Calculated properties

- HfSnS4 (C2/m, monoclinic): DD-PBE0 calculated largest energy gap near the Fermi level 1.024 eV, calculated ε(lowest unoccupied) − ε(highest occupied) 1.024 eV
- GaSF, Ge-on-Ga substitution in a sheet, 1 of 12 replaced: BLYP calculated largest energy gap near the Fermi level 2.074 eV, calculated ε(lowest unoccupied) − ε(highest occupied) 0.432 eV
- Sn3Ge5Se3Te5 (Pm, monoclinic): r2SCAN meta-GGA calculated largest energy gap near the Fermi level 0.232 eV, calculated ε(lowest unoccupied) − ε(highest occupied) 0.232 eV
- Fr3K2AgSb2 (R-3m, rhombohedral), P-on-Sb substitution, 1 of 8 replaced: DFT (PBEsol) calculated largest energy gap near the Fermi level 0.723 eV, calculated ε(lowest unoccupied) − ε(highest occupied) 0.723 eV
- chalcopyrite copper gallium telluride: DSH calculated largest energy gap near the Fermi level 1.671 eV, calculated ε(lowest unoccupied) − ε(highest occupied) 1.671 eV; vs experimental value: band gap 1.2 eV
- MgCdZn2O4 (I-4m2, tetragonal), Hg-on-Cd substitution, 1 of 5 replaced: HSE06 hybrid DFT calculated largest energy gap near the Fermi level 1.351 eV, calculated ε(lowest unoccupied) − ε(highest occupied) 1.351 eV
- Mg2AgAlS4 (I-42m, tetragonal): HSE06+SOC calculated largest energy gap near the Fermi level 3.558 eV, calculated ε(lowest unoccupied) − ε(highest occupied) 3.558 eV
- θ-Al2O3 (C2/m): GW (G0W0@r2SCAN) calculated largest energy gap near the Fermi level 7.673 eV, calculated ε(lowest unoccupied) − ε(highest occupied) 7.673 eV; vs experimental value: band gap 7.4 eV (θ)
- Rb3TaS2Se2 (Fmm2, orthorhombic): HSE06 hybrid DFT calculated largest energy gap near the Fermi level 3.284 eV, calculated ε(lowest unoccupied) − ε(highest occupied) 3.284 eV
- akimotoite (magnesium metasilicate) (R-3, rhombohedral), Br-on-O substitution, doped with 4.17% bromine: HSE06 hybrid DFT calculated largest energy gap near the Fermi level 4.226 eV, calculated ε(lowest unoccupied) − ε(highest occupied) 1.814 eV, net spin magnetic moment per cell 1 μB, largest local magnetic moment (spin contribution) 0.186 μB; vs experimental value: undoped MgSiO3 (enstatite, Pbca): band gap 8.8 eV (300 K, normal-incidence specular reflectance)
- YCuSnS3 (Ama2, orthorhombic), Ag-on-Cu substitution, 1 of 6 replaced: HSE06 hybrid DFT calculated largest energy gap near the Fermi level 2.134 eV, calculated ε(lowest unoccupied) − ε(highest occupied) 2.134 eV
- ordered GaP0.75As0.25 (I-42m, tetragonal), Si-on-As substitution, 1 of 4 replaced: rev-vdW-DF2 calculated largest energy gap near the Fermi level 1.210 eV, calculated ε(lowest unoccupied) − ε(highest occupied) 0.000 eV; vs experimental value: GaP0.75As0.25 (alloy, F-43m): band gap 2.12 eV (300 K, indirect, single-crystal epitaxial film, optical measurement)
- La2O3 (lanthana) (R-3c, rhombohedral), N-on-O substitution, 1 of 18 replaced: HSE06 hybrid DFT calculated largest energy gap near the Fermi level 2.243 eV, calculated ε(lowest unoccupied) − ε(highest occupied) 2.086 eV, net spin magnetic moment per cell 1 μB; vs experimental value: undoped La2O3 (P-3m1): band gap 6.0 eV (approximate)
- reidite (zirconium orthosilicate) (I41/a, tetragonal), Li-on-Si substitution, 1 of 4 replaced: M06-SX calculated largest energy gap near the Fermi level 3.558 eV, calculated ε(lowest unoccupied) − ε(highest occupied) 0.482 eV, net spin magnetic moment per cell 3 μB, largest local magnetic moment (spin contribution) 0.693 μB; vs experimental value: undoped ZrSiO4 (amorphous): band gap 6.0 eV
- NbBr2I2 (Immm, orthorhombic), Se-on-Br substitution, 1 of 12 replaced: evGW0@r2SCAN calculated largest energy gap near the Fermi level 1.661 eV, calculated ε(lowest unoccupied) − ε(highest occupied) 1.661 eV
- Cu2CdSnTe4 (I-42m): B1WC (remark: doubtful) calculated largest energy gap near the Fermi level 0.644 eV
- GdBiO3 (Cm, monoclinic), N-on-O substitution (site 4 of 4), doped with 16.7% nitrogen: DFT (PBEsol) calculated largest energy gap near the Fermi level 1.575 eV, calculated ε(lowest unoccupied) − ε(highest occupied) 0.503 eV; vs experimental value: undoped GdBiO3 (fluorite-type cubic, Fm-3m): band gap 2.25 eV (powder, UV-Vis diffuse reflectance)
- Ag3SiF7 (Cm, monoclinic): HSE06 hybrid DFT (remark: doubtful) calculated largest energy gap near the Fermi level 2.861 eV
- beta-indium monoselenide (P63/mmc, hexagonal), Ti-on-Se substitution, 1 of 16 replaced: HSE06 hybrid DFT calculated largest energy gap near the Fermi level 0.601 eV, calculated ε(lowest unoccupied) − ε(highest occupied) 0.601 eV; vs experimental value: undoped InSe (P63/mmc): band gap 1.34 eV (12 K, photoluminescence)
- In2S3 (indium(III) sulfide) (P-1, triclinic), Se-on-S substitution (site 1 of 3), 1 of 18 replaced: GW (G0W0@PBEsol) calculated largest energy gap near the Fermi level 1.890 eV, calculated ε(lowest unoccupied) − ε(highest occupied) 1.890 eV; vs experimental value: undoped In2S3 (β, I41/amd): band gap 2.0 eV
- KClF6 (R-3, rhombohedral), Br-on-Cl substitution, 1 of 4 replaced: HSE06 hybrid DFT calculated largest energy gap near the Fermi level 4.466 eV, calculated ε(lowest unoccupied) − ε(highest occupied) 4.466 eV
- BaTiO3 (BTO) (Amm2, orthorhombic), Lu-on-Ba substitution, doped with 12.5% lutetium: DFT (PBEsol) calculated largest energy gap near the Fermi level 2.151 eV, calculated ε(lowest unoccupied) − ε(highest occupied) 0.000 eV; vs experimental value: BaTiO3 (P4mm): band gap 3.3 eV (n-type)
- Li4OsH6 (R-3c, rhombohedral), Rh-on-Os substitution, 1 of 4 replaced: r2SCAN+rVV10 calculated largest energy gap near the Fermi level 2.417 eV, calculated ε(lowest unoccupied) − ε(highest occupied) 0.000 eV
- Tl3SeI (P63/mmc, hexagonal): DFT-LDA calculated largest energy gap near the Fermi level 0.967 eV, calculated ε(lowest unoccupied) − ε(highest occupied) 0.967 eV
- BaHgSnS4 (Ama2, orthorhombic), K-on-Ba substitution, 1 of 4 replaced: r2SCAN+SOC calculated largest energy gap near the Fermi level 2.367 eV, calculated ε(lowest unoccupied) − ε(highest occupied) 0.000 eV; vs experimental value: undoped BaHgSnS4 (Ama2): band gap 2.77 eV (powder)
- Cd2B2O5 (cadmium pyroborate) (P-1, triclinic), Cu-on-Cd substitution (site 2 of 2), 1 of 8 replaced: HSE06 hybrid DFT calculated largest energy gap near the Fermi level 3.970 eV, calculated ε(lowest unoccupied) − ε(highest occupied) 3.970 eV, net spin magnetic moment per cell 1 μB, largest local magnetic moment (spin contribution) 0.784 μB
- InGa5Al2N8 (P3m1), neutral Al interstitial, 48-atom cell: r2SCAN meta-GGA calculated largest energy gap near the Fermi level 0.830 eV, calculated ε(lowest unoccupied) − ε(highest occupied) 0.000 eV
- Sr3MoO6 (R-3): HSE06 hybrid DFT calculated largest energy gap near the Fermi level 4.017 eV, calculated ε(lowest unoccupied) − ε(highest occupied) 4.017 eV
- NiTa2O6 (nickel tantalate) (P42/mnm, tetragonal), Cr-on-Ni substitution, 1 of 4 replaced: HISS (remark: doubtful: the moment doesn't fit the electron count, so bands are partly filled on this k-mesh) calculated largest energy gap near the Fermi level 3.910 eV, calculated ε(lowest unoccupied) − ε(highest occupied) 0.000 eV, net spin magnetic moment per cell 9 μB, largest local magnetic moment (spin contribution) 2.831 μB
- kesterite-type CZGS: r2SCAN meta-GGA calculated largest energy gap near the Fermi level 1.018 eV, calculated ε(lowest unoccupied) − ε(highest occupied) 1.018 eV; vs experimental value: band gap 2.25 eV (single crystal, spectroscopic ellipsometry at room temperature)
- GeSi5 (Amm2, orthorhombic): r2SCAN meta-GGA calculated largest energy gap near the Fermi level 0.562 eV, calculated ε(lowest unoccupied) − ε(highest occupied) 0.562 eV
- ordered Cd0.5Zn0.5Te (P1, triclinic), neutral vacancy on the Zn sublattice (site 2 of 4), supercell size: 32 atoms: DFT (PBEsol) calculated largest energy gap near the Fermi level 0.907 eV, calculated ε(lowest unoccupied) − ε(highest occupied) 0.000 eV